DFT results

r2SCAN meta-GGA gives orthorhombic HfLu$_2$C$_2$ (space group Immm) a lattice constant a of 3.349 Å, a lattice constant b of 4.894 Å, a lattice constant c of 10.21 Å, a density of 10.96 g/cm³, a mean distance to the nearest neighbour of 2.342 Å and a mean distance from Lu to its 4 nearest neighbours of 2.424 Å. r2SCAN meta-GGA predicts that monoclinic In$_3$MgBa$_2$ (space group Cm) (at p = 2 GPa) has a lattice constant a of 12.04 Å, a lattice constant b of 5.155 Å, a lattice constant c of 8.504 Å, a density of 5.700 g/cm³, a mean distance to the nearest neighbour of 3.157 Å and a shortest distance from Ba to its first shell of neighbours of 3.518 Å. HSE06 hybrid DFT gives monoclinic CdZnHgMgTe$_4$ (space group Cm) (-3% isotropic strain within the (010) plane) a lattice constant a of 16.34 Å, a lattice constant b of 4.682 Å, a lattice constant c of 7.648 Å, a density of 5.861 g/cm³, a mean distance to the nearest neighbour of 2.717 Å and a shortest distance from Cd to its first shell of neighbours of 2.792 Å. r2SCAN meta-GGA gives tetragonal SnHg$_2$SiAs$_4$ (space group I$\bar{4}$) (-1% isotropic strain within the (001) plane) a lattice constant a of 5.964 Å, a lattice constant c of 11.71 Å, a density of 6.758 g/cm³, a mean distance to the nearest neighbour of 2.471 Å, a shortest distance from Sn to its first shell of neighbours of 2.625 Å and a longest distance from Sn to its first shell of neighbours of 2.625 Å. r2SCAN meta-GGA predicts that tetragonal Al$_4$P$_3$As (space group I$\bar{4}$2m) (uniaxial strain ε = +1.2% along [001]) has a lattice constant a of 5.501 Å, a lattice constant c of 11.17 Å, a density of 2.708 g/cm³, a mean distance to the nearest neighbour of 2.384 Å, a shortest distance from P to its first shell of neighbours of 2.372 Å and a longest distance from P to its first shell of neighbours of 2.382 Å. r2SCAN meta-GGA predicts that orthorhombic SnAg$_2$ (space group Cmcm) has a lattice constant a of 8.898 Å, a lattice constant b of 5.111 Å, a lattice constant c of 5.217 Å, a density of 9.363 g/cm³, a mean distance to the nearest neighbour of 2.917 Å and a mean distance from Sn to its 12 nearest neighbours of 3.050 Å. GGA-PBEsol gives rhombohedral AlIn$_2$ScN$_4$ (space group R$\bar{3}$m) (+1.2% isotropic strain within the (0001) plane) a lattice constant a of 3.201 Å, a lattice constant c of 30.68 Å, a density of 6.544 g/cm³, a mean distance to the nearest neighbour of 2.215 Å, a shortest distance from Sc to its first shell of neighbours of 2.225 Å and a longest distance from Sc to its first shell of neighbours of 2.225 Å. HSE06 hybrid DFT gives orthorhombic PtCs$_2$STe (space group Imm2) a lattice constant a of 3.864 Å, a lattice constant b of 11.04 Å, a lattice constant c of 7.997 Å, a density of 6.044 g/cm³, a mean distance to the nearest neighbour of 2.909 Å and a mean distance from Te to its 2 nearest neighbours of 2.613 Å. r2SCAN meta-GGA predicts that hexagonal SnGe (space group P$\bar{6}$m2) has a lattice constant a of 4.324 Å, a lattice constant c of 14.22 Å, a density of 5.519 g/cm³ and a mean distance to the nearest neighbour of 2.608 Å. r2SCAN meta-GGA predicts that rhombohedral TiHfCN (space group R3m) (at p = 7.5 GPa) has a lattice constant a of 3.118 Å, a lattice constant c of 15.22 Å, a density of 9.809 g/cm³, a mean distance to the nearest neighbour of 2.182 Å and a mean distance from the Hf site to its 6 nearest neighbours of 2.236 Å. GGA-PBEsol gives monoclinic ZnLi$_2$SiSe$_2$S$_2$ (space group C2) (remark: doubtful) a lattice constant a of 8.028 Å and a mean distance from the Li site to its 4 nearest neighbours of 2.482 Å. GGA-PBEsol predicts that La2Pb2S3OCl2 (space group Pm) has a lattice constant a of 6.863 Å, a lattice constant b of 4.108 Å, a lattice constant c of 10.70 Å, a density of 4.966 g/cm³, a mean distance to the nearest neighbour of 2.624 Å and a β of the conventional cell of 104.1 °. r2SCAN meta-GGA gives CuInTe2 (space group I-42d) a lattice constant a of 6.233 Å, a lattice constant c of 12.49 Å, a density of 5.937 g/cm³, a mean distance to the nearest neighbour of 2.645 Å, a shortest distance from In to its first shell of neighbours of 2.827 Å and a longest distance from In to its first shell of neighbours of 2.827 Å. In the lab, CuInTe2 (I-42d) shows a = 6.18, c = 12.39 Å (polycrystal, 300 K, X-ray diffraction) and a density of 6.1 g/cm³ (chalcopyrite). r2SCAN meta-GGA predicts that CdMg4SeTe4 (space group I4/mmm) (at 4 GPa) has a lattice constant a of 4.086 Å, a lattice constant c of 28.77 Å, a density of 5.527 g/cm³, a mean distance to the nearest neighbour of 2.817 Å and a mean distance from the Cd site to its 6 nearest neighbours of 2.883 Å. r2SCAN meta-GGA gives monoclinic GeSi$_3$ (space group P2/m) a lattice constant a of 6.723 Å, a lattice constant b of 3.884 Å, a lattice constant c of 6.726 Å, a density of 3.146 g/cm³, a mean distance to the nearest neighbour of 2.363 Å and a β of the conventional cell of 109.5 °. r2SCAN meta-GGA gives hexagonal ZnLaSi (space group P$\bar{6}$m2) a lattice constant a of 4.209 Å, a lattice constant c of 4.422 Å, a density of 5.686 g/cm³, a mean distance to the nearest neighbour of 2.715 Å and a mean distance from Si to its 3 nearest neighbours of 2.430 Å. HSE06 hybrid DFT gives rhombohedral Ga$_4$InP$_3$As$_2$ (space group R3m) a lattice constant a of 3.986 Å, a lattice constant c of 48.92 Å, a density of 4.710 g/cm³, a mean distance to the nearest neighbour of 2.400 Å, a shortest distance from In to its first shell of neighbours of 2.493 Å and a longest distance from In to its first shell of neighbours of 2.631 Å. r2SCAN meta-GGA gives orthorhombic SnCuBaSb (space group Cmcm) a lattice constant a of 4.807 Å, a lattice constant b of 18.85 Å, a lattice constant c of 4.863 Å, a density of 6.652 g/cm³ and a mean distance to the nearest neighbour of 2.901 Å. r2SCAN meta-GGA gives Al4P2AsSb (space group R3m) a lattice constant a of 4.026 Å, a lattice constant c of 39.60 Å, a density of 3.285 g/cm³, a mean distance to the nearest neighbour of 2.425 Å, a shortest distance from Sb to its first shell of neighbours of 2.566 Å and a longest distance from Sb to its first shell of neighbours of 2.655 Å. r2SCAN meta-GGA predicts that tetragonal Zr$_2$HfCN$_2$ (space group I4mm) has a lattice constant a of 3.252 Å, a lattice constant c of 13.88 Å, a density of 9.067 g/cm³ and a mean distance to the nearest neighbour of 2.280 Å. r2SCAN meta-GGA predicts that chalcopyrite CdGeAs$_2$ has a lattice constant a of 5.981 Å, a lattice constant c of 11.30 Å, a density of 5.504 g/cm³, a mean distance to the nearest neighbour of 2.496 Å, a shortest distance from As to its first shell of neighbours of 2.446 Å and a longest distance from As to its first shell of neighbours of 2.647 Å. Experiment gives it a = 5.943, c = 11.217 Å (tetragonal) and a density of 5.6 g/cm³ (crystalline state). r2SCAN meta-GGA gives palmierite-type V$_2$Sr$_3$O$_8$ (-1.5% isotropic strain within the (10$\bar{1}$0) plane) a lattice constant a of 5.652 Å, a lattice constant c of 19.82 Å, a density of 4.547 g/cm³, a mean distance to the nearest neighbour of 1.873 Å, a shortest distance from V to its first shell of neighbours of 1.686 Å and a longest distance from V to its first shell of neighbours of 1.718 Å. In experiments on unstrained V2Sr3O8 (R-3m), a = 5.62, c = 20.113 Å (powder, 295 K, X-ray diffraction). r2SCAN meta-GGA predicts that tetragonal Mn$_2$B (space group I4/mcm) has a lattice constant a of 5.020 Å, a lattice constant c of 4.072 Å, a density of 7.811 g/cm³, a mean distance to the nearest neighbour of 2.110 Å and a mean distance from B to its 10 nearest neighbours of 2.125 Å. Measurements on it find a = 5.148, c = 4.208 Å (CuAl2 type, X-ray diffraction) and a density of 7.18 g/cm³ (tetragonal, theoretical density). r2SCAN meta-GGA predicts that orthorhombic Cd$_3$Zn$_2$S$_2$Te$_3$ (space group Imm2) has a lattice constant a of 4.320 Å, a lattice constant b of 21.40 Å, a lattice constant c of 6.126 Å, a density of 5.365 g/cm³ and a mean distance to the nearest neighbour of 2.527 Å.